| Compound | Symmetry | System | Theory | Remark | Calculated band gap [eV] | observed |
|---|---|---|---|---|---|---|
| SeTeW | No. 156 | -3.6% biaxial strain in the (0001) plane | r2SCAN | - | 0.4 | - |
| HfSeTe | No. 164 | - | r2SCAN+rVV10 | - | 0.0 | - |
| NbWS3Te | P3m1 | +3% biaxial strain in the (0001) plane, other dimensions held | PBE+D3(BJ) | - | 0.0 | - |
| corundum-type gallium oxide | - | - | LDA | - | 3.0 | band gap = 5.1 eV (α, corundum) |
| Ga2PAs | Pmc21 | +3.6% uniaxial strain along [010] | HSE06@PBE | - | 1.2 | unstrained Ga2PAs (alloy, F-43m): band gap = 2.0 eV (300 K) |
| barium aluminum tantalate (Ba2AlTaO6) | No. 123 | - | HSEsol | - | 2.1 | - |
| Pt3NiAl4 | R3 | +2.4% biaxial strain in the (0001) plane | PBEsol | - | 0.0 | - |
| Mg2ScV | No. 47 | spins alternating (010) planes | PBE | - | 0.0 | - |
| O9Pb3SnTi2 | No. 6 | +2.25% biaxial strain in the (001) plane | r2SCAN0 | - | 4.5 | - |
| HfO8PbSi2 | No. 119 | - | PBEsol | - | 1.1 | - |
| AsGaInP | No. 25 | - | PBE0@PBE | - | 1.6 | - |
| HfTa3O8 | R-3 | at 1.5 GPa | PBEsol | - | 0.0 | - |
| zinc-blende indium antimonide | No. 216 | - | r2SCAN+D4 | doubtful: so small a gap may close between the k-points | 0.1 | band gap = 0.17 eV (zincblende, 300 K) |
| ordered CaSe0.5Te0.5 | No. 187 | - | AM05 | - | 1.6 | - |
| Ga2O6SiZn | No. 87 | - | LDA | - | 1.0 | - |
| NbO6VW | No. 8 | - | PBE | - | 0.0 | - |
| Cs2O3Pb | No. 36 | +2% uniaxial strain along [001], other dimensions held | AM05 | - | 1.3 | - |
| HfS2 | P-3m1 | on the lattice of PtS2 | PBE+D3(BJ) | - | 0.0 | unstrained HfS2 (phase not stated): band gap = 2.0 eV (bulk) |
| ScNbN2O | Cmmm | -1% uniaxial strain along [010] | HSEsol | - | 2.1 | - |
| Cu2GaInSe4 | No. 82 | -2% biaxial strain in the (001) plane | LDA | - | 0.0 | - |
| spinel iron chromium sulfide | No. 227 | at 2 GPa | r2SCAN | - | 0.0 | - |
| GaAlSbAs | R3m | - | PBEsol+D3 | - | 0.5 | - |
| AlCu2InO4 | No. 164 | - | r2SCANh | - | 1.7 | - |
| Al5As6In2P | No. 8 | +5.4% shear strain between [100] and [010] | r2SCAN | - | 1.4 | - |